Computed values

| Crystal | Symmetry | Method | Remark | Maximum zone-center phonon frequency (no LO-TO splitting) [cm⁻¹] | measured |
|---|---|---|---|---|---|
| FeCu4Al5 | C2/m | PET-OMat-S (machine-learned potential) | without LO-TO splitting | 373 | - |
| Mn$_2$Fe$_3$ | #69 | PET-OMat-S (machine-learned potential) | without LO-TO splitting | 295 | - |
| ordered In$_{0.75}$Ga$_{0.25}$Sb | #8 | GGA-PBE | without LO-TO splitting | 192 | - |
| MgSiO$_3$ | #12 | MACE-MPA-0 (machine-learned potential) | without LO-TO splitting | 995 | MgSiO3 (R-3): highest zone-centre phonon 802 cm⁻¹ (powder, 293 K, Raman spectroscopy) |